DFT results

r2SCAN+rVV10 run on Ru₂O₃(SO₃) (P2₁, #4) finished: V/N = 11.7 Å^3/atom
r2SCAN meta-GGA run on intermetallic CoRu₃ (P3̄m1, #164) finished: V/N = 12.9 Å^3/atom
r2SCAN meta-GGA run on tantalum cobalt boride (Ta₃CoB₄) (C2/m, #12) finished: V/N = 10.3 Å^3/atom
r2SCAN+U run on CuFeO₂ (cuprous ferrite) (Pca2₁, #29) finished: V/N = 14.3 Å^3/atom [expt.: CuFeO2 (R-3m): volume = 11.41 Å³/atom (diffraction)]
r2SCAN meta-GGA run on NiPd5 (C2/m) finished: V/N = 14.4 Å^3/atom
r2SCAN meta-GGA run on sodium lanthanum ruthenium oxide (NaLa₂RuO₆) (P2₁/c, #14) finished: V/N = 13.3 Å^3/atom [expt.: volume = 13.24 Å³/atom (diffraction)]
GGA-PBEsol run on Ir2OsO6 (P42/mnm) finished: V/N = 10.5 Å^3/atom
r2SCAN meta-GGA run on lithium beryllium nitride (LiBe₄N₃) (P2₁, #4) finished: V/N = 7.4 Å^3/atom
r2SCAN meta-GGA run on barium vanadium antimonide (BaV₂Sb₂) (Pmm2, #25) finished: V/N = 28.3 Å^3/atom
r2SCAN+rVV10 run on RuSbTe₄ (P2₁/c, #14) finished: V/N = 27.4 Å^3/atom
r2SCAN meta-GGA run on intermetallic LaCu₂Au₄ (Pnma, #62) finished: V/N = 18.5 Å^3/atom
r2SCAN meta-GGA run on intermetallic Ni₂PdCu (P4/mmm, #123) finished: V/N = 11.9 Å^3/atom
r2SCAN meta-GGA run on Na2WSe3S (Pnma), no spin finished: V/N = 29.1 Å^3/atom
r2SCAN meta-GGA run on intermetallic ScTi₃Co₃Pd₉ (P3̄m1, #164) finished: V/N = 14.4 Å^3/atom
BEEF-vdW run on MnPtO4 (Fdd2) finished: V/N = 10.4 Å^3/atom
r2SCAN meta-GGA run on PbTiO₃ (lead titanate) (Pbcm, #57) finished: V/N = 17.0 Å^3/atom [expt.: PbTiO3 (P4mm): volume = 12.66 Å³/atom (90 K, diffraction)]
r2SCAN meta-GGA run on titanium technetium oxide (TiTc₃O₁₂) (R3, #146) finished: V/N = 12.4 Å^3/atom
r2SCAN meta-GGA run on yttrium bismuth sulfide (YBiS₃) (Pnma, #62) finished: V/N = 26.1 Å^3/atom
r2SCAN+rVV10 run on MoSiO₅ (Cc, #9) finished: V/N = 12.9 Å^3/atom
r2SCAN+U run on nickel chromium oxide (NiCr₃O₆) (R3̄m, #166) finished: V/N = 10.5 Å^3/atom
r2SCAN meta-GGA run on sodium tantalum tungsten nitride (NaTaWN₄) (Pm, #6) finished: V/N = 13.4 Å^3/atom
r2SCAN+rVV10 run on lead tantalum sulfide (PbTa₂S₇) (C2/m, #12) finished: V/N = 19.9 Å^3/atom
r2SCAN meta-GGA run on Hf₃BC₂ (R3̄m, #166) finished: V/N = 12.8 Å^3/atom
r2SCAN+rVV10 run on chalcopyrite zinc tin arsenide finished: V/N = 25.0 Å^3/atom [expt.: volume = 25.04 Å³/atom (diffraction)]
r2SCAN meta-GGA run on scandium indium nitride (ScInN) (P4/nmm, #129) finished: V/N = 16.4 Å^3/atom
r2SCAN+U run on cobalt tantalum oxide (Co₇TaO₁₂) (R3, #146) finished: V/N = 9.9 Å^3/atom
r2SCAN+rVV10 run on InSb (indium antimonide) (R3̄m, #166) finished: V/N = 35.0 Å^3/atom [expt.: InSb (F-43m): volume = 33.85 Å³/atom (diffraction)]
r2SCAN+rVV10 run on LaCuSiTe₄ (Ama2, #40) finished: V/N = 30.1 Å^3/atom
r2SCAN meta-GGA run on Ti2MoCr (Pmma) finished: V/N = 15.5 Å^3/atom
r2SCAN meta-GGA run on zinc hafnium molybdenum oxide (ZnHfMoO₆) (I4₁/amd, #141) finished: V/N = 13.2 Å^3/atom
r2SCAN+rVV10 run on tin tantalum oxide (Sn₂TaO₆) (Cmmm, #65) finished: V/N = 12.5 Å^3/atom
r2SCAN meta-GGA run on potassium magnesium silicide (K₆MgSi₈) (P2₁2₁2₁, #19) finished: V/N = 32.4 Å^3/atom